## GaAl5As6 in Pmm2
PBE results
formation energy: -0.46 eV per atom

## Pb2CGe in P-4m2
PBE+D3(BJ) results
electronic DOS in a window of about ±0.4 eV centered on the Fermi energy: 0.360 states/eV per atom

## CdZn5S3Te3 in P3m1, neutral Te vacancy defect (next to 4 Zn), 36-atom cell, from the pure elements
vdW-DF-cx results
remark: doubtful: it includes the strain energy of another functional's geometry
defect formation energy: 2.05 eV

## TiMoN2O2 in C2/m, (001) surface, 6.3 Å film
optB88-vdW results
remark: doubtful: it includes the strain energy of another functional's geometry
surface energy γ: 0.80 J/m^2

## NbW2CN2 in P-6m2, O substituting for N, 1 in 8
PBEsol results
lattice parameter a: 2.896 Å
c-axis lattice parameter: 8.558 Å
average of the 6 shortest interatomic distances from the doping site: 2.234 Å
volumetric strain based on volume per atom: 0.382 %

## TaMo3S5Se3 in Pm, Cl substituting for S (site 3 of 5), 10% Cl
PBE+D3(BJ) results
lattice parameter a: 5.595 Å
b-axis lattice constant: 3.230 Å
c-axis lattice parameter: 12.31 Å
average of the 3 shortest interatomic distances from the doping site: 2.490 Å
volumetric strain based on volume per atom: 0.111 %

## InGa5Se6 in Cm, sheet, 2 layers
PET-OMat-S+D3(BJ) (machine-learned potential) results
energy of cleavage: 0.31 J/m^2

## palladium, thin (110)-oriented layer, about 8 Å thick, with Ag for the outermost Pd
PBEsol results
electronic DOS in a window of about ±0.2 eV centered on the Fermi energy: 1.292 states/eV per atom

## Hf5CN4 in I4/m
PBE results
electronic DOS in a window of about ±0.2 eV centered on the Fermi energy: 0.285 states/eV per atom

## ScBiSb2Te6 in Pm, sheet, 1 layer
PBE+D3(BJ) results
remark: doubtful
conduction band minimum below the vacuum level: 4.47 eV

## Pb2SnSe2Te(110) slab in I4/mmm, 6.1 Å film
LDA results
surface energy γ: 0.26 J/m^2

## GaScN2 in P-4m2, neutral N vacancy, 32-atom cell
HSEsol results
computed largest E_g near the Fermi energy: 0.972 eV
computed highest occupied to lowest unoccupied eigenvalue gap: 0.549 eV
maximum site-projected spin moment: 0.060 μB

## h-gallium(II) telluride, free-standing 2D crystal, 2 layers
LDA results
computed E_gap: 0.83 eV
observed: GaTe (P63/mmc): smallest direct gap 1.45 eV (film, optical transmission)

## TiTaSi4 in Amm2
MACE-MPA-0 (machine-learned potential) results
volume: 14.5 Å3/atom

## SrCuSb(11-20) slab in P63/mmc, 4.5 Å film
PBEsol results
conduction band minimum below the vacuum level: 2.79 eV

## NiFe in P-6m2, (11-20) surface, 8.6 Å film
PBEsol results
average nearest-neighbour interatomic distance: 2.428 Å
slab thickness between the outermost nuclei: 7.420 Å
shortest nearest-neighbor distance: 2.407 Å

## TiBr2Cl2 in C2
r2SCAN+D3(BJ) results
formation energy: -1.71 eV per atom

## MnP-type nickel monosilicide(100) slab, 5.1 Å film
PBEsol results
electronic DOS g(E_F): 0.788 states/eV per atom

## SiGe3As4O2 in P1
PBEsol results
electron effective mass: 0.28 m_e

## Zn2SSe in R3m, Bi-on-Se substitution, 1 in 7
PBEsol results
remark: doubtful: the moment doesn't fit the electron count, so bands are partly filled on this k-mesh
cell spin magnetic moment: 0.778 μB
maximum site-projected spin moment: 0.136 μB

## Mg6CdZnO8 in P4/mmm
PBEsol results
computed largest E_g near the Fermi energy: 1.268 eV
computed highest occupied to lowest unoccupied eigenvalue gap: 1.268 eV

## indium monosulfide in P-6m2, free-standing 2D crystal, 4 layers
r2SCAN+D3(BJ) results
conduction band minimum below the vacuum level: 4.63 eV

## CdHg2SeTe2 in P3m1, Sb substituting for Se, 1 in 4
PBE+D3 results
remark: doubtful
cell spin magnetic moment: 0.235 μB
maximum site-projected spin moment: 0.050 μB

## Hf2Ti4C3N3 in P1
r²SCAN results
lattice parameter a: 3.113 Å
b-axis lattice constant: 5.393 Å
c-axis lattice parameter: 8.179 Å